We ran EAM (force field) on MoPt7 in I4/mmm and found that its elastic tensor component C44 is 73.31 GPa, its Poisson's ratio ν_H in the Hill approximation is 0.400, its speed of sound (longitudinal, polycrystalline) is 4.039 km s⁻¹, its shear sound speed (polycrystalline) is 1.648 km s⁻¹ and its Debye temperature from elastic constants is 224.4 K.
We ran r²SCAN on Ti4CrN4 in I4/m (+3.6% biaxial strain in the (001) plane) and found that its atomic volume is 10.8 A^3/atom.
We ran PBEsol+SOC on tetragonal EuAgTeF in No. 129 and found that its magnetic moment is 1.74 Bohr magnetons per atom.
We ran MACE-MPA-0 (machine-learned potential) on tetragonal CaAuGa6 in No. 123 and found that its bulk elastic modulus is 54 GPa.
When monoclinic C4H6N2S3 in No. 14 is calculated with PBEsol+D3(BJ) (remark: doubtful: it includes the strain energy of another functional's geometry), the formation energy per atom is -0.04 eV atom⁻¹.
We ran MACE-MPA-0 (machine-learned potential) on Au5Sn in C2/m and found that its atomic volume is 19.1 A^3/atom. Experiment gives Au5Sn (R32) a volume of 17.88 Å³/atom (diffraction).
We ran RPA@r2SCAN on tetragonal TiTa2Mo in No. 123 and found that its total energy with respect to the Immm structure is 12.05 meV/atom.
We ran PBEsol0 on rhombohedral LiYTi2O6 in No. 146 (uniaxially strained by +0.5% along [11-20]) and found that its theoretical energy gap is 5.54 eV.
When tetragonal Pd8Li in No. 139 is calculated with MACE-MPA-0 (machine-learned potential), the atomic volume is 15.3 A^3/atom.
We ran GGA-PBEsol on tetragonal KGaGeO4 in No. 82 (I-4 atomic arrangement with 33% mixed pairs) and found that its atomic volume is 16.3 A^3/atom.
We ran MACE-MPA-0 (machine-learned potential) on Cr3C2 in Pnma (at 4.5 GPa) and found that its atomic volume is 8.4 A^3/atom. As measured, Cr3C2 (Pnma) at ambient pressure has a volume of 9.02 Å³/atom (diffraction).
When tetragonal Co2Pt2PdNi in No. 99 (+1.5% (001) biaxial strain) is calculated with EAM (force field), the atomic volume is 13.0 A^3/atom.
We ran HISS on tetragonal Y2Cu4As5 in No. 139 (uniaxially strained by +1.6% along [110]) and found that its theoretical energy gap is 0.00 eV.
We ran r²SCAN on double perovskite La2FeCoO6 in No. 148 (uniaxially strained by -2.25% along [0001]) and found that its magnetic moment is 0.50 Bohr magnetons per atom.
When triclinic C18H18Br2N2O2 in No. 2 (at a pressure of 1 GPa) is calculated with r2SCAN+D3(BJ), the theoretical direct band gap is 3.580 eV.
When tetragonal SrRu2Sn2 in No. 139 is calculated with TM, the mean density of states in a window of roughly ±0.2 eV centred on E_F is 0.524 states/eV per atom.
When CuBC4N4 in P-43m (+1% biaxial strain in the (110) plane) is calculated with LDA, the theoretical energy gap is 3.24 eV.
When tetragonal CuPS3 in No. 136 (at a pressure of 2 GPa) is calculated with GGA-PBEsol, the atomic volume is 19.0 A^3/atom.
When tetragonal K2Sc2As2O in No. 139 is calculated with HSE (remark: doubtful: it includes the strain energy of another functional's geometry), the formation energy per atom is -1.67 eV atom⁻¹.
We ran GGA-PBEsol on monoclinic ZrTi2Ta6 in No. 12 and found that its Ta-site bond length averaged over the 14 nearest neighbours is 3.038 angstrom.
We ran r²SCAN on monoclinic C4H10Cl2N6O4Zn in No. 14 (at a pressure of 8 GPa) and found that its total (electronic + ionic) dielectric constant is 5.7.
We ran HSE on rhombohedral MgSnSi2O6 in No. 148 and found that its theoretical direct band gap is 3.815 eV.
We ran rev-vdW-DF2 on hexagonal NbMo2Se4Te2 in No. 187 (under uniaxial strain of +1.6% in the [11-20] direction, other dimensions fixed) and found that its magnetic moment is 0.05 Bohr magnetons per atom.
We ran PET-OMAD-S (machine-learned potential) on Cu3Ga2Sn in Amm2 and found that its atomic volume is 15.2 A^3/atom.
When tetragonal LuFe2CoC in No. 123 (keeping the ScFe2CoC lattice) is calculated with HSE (remark: doubtful: a control may not isolate what it is meant to, or may not be quite as described), the elastic tensor component C44 is -200.0 GPa and the maximum spin magnetic moment on a single atom is 2.683 Bohr magnetons.
When orthorhombic Hf6Zn4CdSi in No. 65 is calculated with BEEF-vdW, the mean density of states in a window of roughly ±0.4 eV centred on E_F is 0.723 states/eV per atom.
When Fe2Pd5 in C2/c is calculated with r²SCAN, the mean density of states in a window of roughly ±0.4 eV centred on E_F is 0.686 states/eV per atom, the degree of spin polarisation around E_F is -62.60 % and the maximum spin magnetic moment on a single atom is 3.397 Bohr magnetons.
We ran HSE on rhombohedral PtIn2GeO6 in No. 146 (uniaxially strained by +3.6% along [0001]) and found that its theoretical energy gap is 0.00 eV.
When rhombohedral Sc4RuCu2Zn in No. 166 is calculated with MACE-MPA-0 (machine-learned potential), the G_VRH is 46.07 GPa, the modulus of elasticity (Hill average) is 118.0 GPa, the elastic tensor component C11 is 149.7 GPa, the elastic tensor component C12 is 62.23 GPa, the elastic tensor component C13 is 53.71 GPa and the elastic tensor component C33 is 170.1 GPa.
When cubic ordered CuI0.75Cl0.25 in No. 215 (-1% (001) biaxial strain) is calculated with r²SCAN, the harmonic average of the effective mass of holes over crystal directions is 0.581 m₀, the energy relative to the unstrained structure is 1.066 meV/atom and the avg. in-plane stress (+ = tension) is -0.439 GPa.
When CV2 in P-3m1 (+2.4% uniaxial strain along [0001]) is calculated with PBEsol+DMFT, the theoretical energy gap is 0.00 eV. In the lab, unstrained VC0.5 (alloy, orthorhombic, Pbcn) shows a band gap of 0 eV (a metal, no gap).
When tetragonal Mn5Fe2Ni3 in No. 123 is calculated with GGA-PBEsol, the formation energy per atom is 0.09 eV atom⁻¹.